LDA run on Zr2PtPdAl2 [P-6m2, hexagonal] finished: calculated energy gap = 0.00 eV
r²SCAN run on Ga2Al2Sb3P7 [Imm2, orthorhombic] finished: calculated energy gap = 0.00 eV
BLYP run on PdAuPtSn2 [P3m1, trigonal], at the lattice parameters of PdAuNiSn2 finished: calculated energy gap = 0.00 eV
rMGGAC run on ordered Mg0.75Zn0.25O [P-43m, cubic] finished: calculated energy gap = 3.49 eV
HISS run on BaPbTe2 [R-3m, rhombohedral] finished: calculated energy gap = 2.41 eV
optB86b-vdW run on PtNi [R-3m, rhombohedral], -1% (11-20) biaxial strain finished: calculated energy gap = 0.00 eV [measured: unstrained Pt0.5Ni0.5 (alloy, disordered fcc, Fm-3m): band gap 0 eV (a metal, no gap)]
HSE06 run on KSe [Immm, orthorhombic] finished: calculated energy gap = 2.00 eV
PBEsol+D3 run on MgBiAsO4 [Cm] finished: calculated energy gap = 2.35 eV
r2SCAN+rVV10 run on Cd4MnSe2Te3 [Imm2, orthorhombic] (remark: not the ground state) finished: calculated energy gap = 0.73 eV
HSE06 run on PdAuAgSn2 [P3m1, trigonal], at the lattice parameters of PdAuCuSn2 finished: calculated energy gap = 0.00 eV
HSE06 run on ScGa2AlN4 [Pmm2], +1% uniaxial strain along [100] finished: calculated energy gap = 3.76 eV
r2SCAN+SOC run on Heusler ScCu2Ga finished: calculated energy gap = 0.00 eV
PBEsol+D3(BJ) run on Ba2CaO3 [Immm, orthorhombic] finished: calculated energy gap = 1.86 eV
HSE12 run on Sr2CdMoO6 [I4/m, tetragonal], at the lattice parameters of Sr2ZnMoO6 finished: calculated energy gap = 4.23 eV
optB88-vdW run on In3Al2P2Sb3 [R3m], on the lattice of In3Ga2P2Sb3 finished: calculated energy gap = 0.00 eV
HSE06 run on ordered In0.8Ga0.2As [Imm2, orthorhombic], ε_[100] = -3%, uniaxial finished: calculated energy gap = 0.40 eV [measured: In0.8Ga0.2As (alloy, zinc blende, F-43m): band gap 0.51 eV (film, 300 K, photoluminescence)]
HSE06 run on body-centered tetragonal In, ε_[001] = -1%, uniaxial finished: calculated energy gap = 0.00 eV [measured: unstrained In (I4/mmm): band gap 0 eV (a metal, no gap)]
LDA+U run on GdGa3O6 [R3, rhombohedral], uniaxial strain ∥ [0001]: +2.4%, transverse dimensions constant finished: calculated energy gap = 2.55 eV
OFR2 run on delafossite ScCuO2 [R-3m, rhombohedral] finished: calculated energy gap = 2.30 eV [measured: optical gap 3.88 eV (3-layer polytype, powder, UV-vis absorption spectra)]
HSE06 run on MgScGaO4 [Imma, orthorhombic] finished: calculated energy gap = 4.78 eV
AM05 run on CaMg3H4N4 [P2, monoclinic] finished: calculated energy gap = 2.22 eV
LDA run on GaAl2As2Sb [Imm2], +3.6% biaxial strain in the (010) plane finished: calculated energy gap = 0.58 eV
MS-PBEl run on SrAgAuAl3 [P63/mmc, hexagonal] finished: calculated energy gap = 0.00 eV
M06-SX run on MnAl [Pm-3m, cubic] finished: calculated energy gap = 0.00 eV